First-principles data

Calculations on a Sc2TaNbO8(001) slab (Immm) (10.3 Å slab) with MACE-MPA-0+D3(BJ) (machine-learned potential) yield a surface energy of 0.84 J/m2.
Experimentally, MoSSe (Janus 1H monolayer, P3m1) has an optical gap of 1.75 eV (monolayer, 77 K, photoluminescence). Calculations on a sheet of MoSSe (P-3m1) (2 layers) with r2SCAN+rVV10 yield a theoretical band gap of 1.34 eV.